Simulation summary

Q: What does LDA give for O3-type CoNaO2?
A: The mean electron mass is 1.05 m_e.

Task: estimate the RPBE result for InB3N4 in P-43m.
Answer: calculated band gap 3.5 eV

Q: What does GGA-PBEsol give for ordered Hf0.75Zr0.25O2 in P-42m?
A: The lattice constant a is 5.036 Å, the lattice constant c is 5.142 Å, the density is 9.610 g/cm³, the mean distance to the nearest neighbour is 2.057 Å and the longest distance from O to its first shell of neighbours is 2.083 Å.

Task: estimate the PBE+D3 result for CaHgBi intermetallic in F-43m.
Answer: density of states within about 0.2 eV of the Fermi level 0.684 states/eV per atom and mean Fermi velocity 4.776 10⁵ m/s

Experiment gives unstrained YNi (Pnma) a volume of 20.34 Å³/atom (diffraction).
Task: estimate the GGA-PBEsol result for FeB-type YNi in Pnma (+1.6% biaxial strain in the (001) plane).
Answer: volume 20 Å³/atom

Task: estimate the r²SCAN result for ordered Cd0.5Zn0.5Te in Cm.
Answer: calculated smallest direct gap 1.376 eV

Task: estimate the PW91 result for the yttrium scandium nitride YScN2 in C2/m (+0.8% strain applied along the [100] axis).
Answer: volume 13 Å³/atom

Experiment gives WSi2 (I4/mmm) a highest zone-centre phonon of 450 cm⁻¹ (film, Raman scattering).
Task: estimate the MACE-MPA-0 (machine-learned potential) result for tetragonal WSi2 in I4/mmm (-1.5% biaxial strain in the (100) plane) (remark: without LO-TO splitting).
Answer: top optical phonon 428 cm-1

Q: What does MACE-MPA-0 (machine-learned potential) give for ordered Si0.5Sn0.5 in P63/mmc?
A: The energy of formation is 0.4 eV/atom.

Experimentally, unstrained Li3SbNi2O6 (C2/m) has a volume of 9.40 Å³/atom (298 K, diffraction).
Task: estimate the PET-OMat-S (machine-learned potential) result for Li3SbNi2O6 in C2/c ((100)-plane biaxial strain: +1.5%).
Answer: volume 10 Å³/atom

Task: estimate the PBE+D3 result for the lanthanum bismuth indium oxide LaBiIn2O6 in P-3m1.
Answer: mean electron mass 0.57 m_e

Task: estimate the PET-OMat-S (machine-learned potential) result for the cadmium zinc telluride CdZn2Te3 in C222.
Answer: bulk modulus 43 GPa

Q: What does SevenNet-l3i5 (machine-learned potential) give for Ba3Zr2TiO9 in P-3m1?
A: The energy of formation is -3.2 eV/atom.

Q: What does MACE-MPA-0 (machine-learned potential) give for ordered CaZr0.5Ti0.5O3 in Pmm2 (remark: without LO-TO splitting)?
A: The top optical phonon is 731 cm-1.

Task: estimate the PET-OMat-S (machine-learned potential) result for La2CoNi7Zn2 intermetallic in P-6m2 ((0001)-plane biaxial strain: +3%).
Answer: energy relative to the unstrained cell 16.70 meV/atom and mean in-plane stress, positive in tension 5.655 GPa

Task: estimate the r²SCAN result for a 2D sheet of ordered ZrS1.5Se0.5 (strained -0.8% along both in-plane axes).
Answer: electron affinity 5.7 eV

Q: What does PET-OMAD-S+D3(BJ) (machine-learned potential) give for VCu3Se2S2 in Cmm2 ((010)-plane biaxial strain: +2.4%)?
A: The energy relative to the unstrained cell is 5.568 meV/atom and the mean in-plane stress, positive in tension is 1.964 GPa.

Task: estimate the HSE06+D3(BJ) result for Ge5C3 in P-43m.
Answer: calculated band gap 0.0 eV

Q: What does GGA-PBE give for the manganese iron platinum germanide Mn2Fe2Pt11Ge5 in R-3m?
A: The lattice constant a is 4.388 Å and the lattice constant c is 55.28 Å.

Q: What does GGA-PBE give for Li2AgBi in Fm-3m?
A: The bulk modulus is 40 GPa.

Task: estimate the HSE06 result for the barium hafnium lead oxide Ba2HfPbO6 in P4/mmm (at 2.5 gigapascals).
Answer: calculated band gap 1.7 eV

Q: What does r²SCAN give for Mg2NiCd2Zn intermetallic in F222 (-1% strain applied along the [100] axis)?
A: The volume is 18 Å³/atom.

Q: What does r²SCAN give for V5O12 in C2?
A: The largest spin moment on one atom is 0.731 μB.

Task: estimate the GGA-PBEsol result for ordered Hf1.5Ti0.5AlC in P-3m1 (ordering with P-3m1 symmetry, 17% of pairs unlike).
Answer: density of states within about 0.4 eV of the Fermi level 0.347 states/eV per atom and energy relative to the P3m1 order 0.053 meV/atom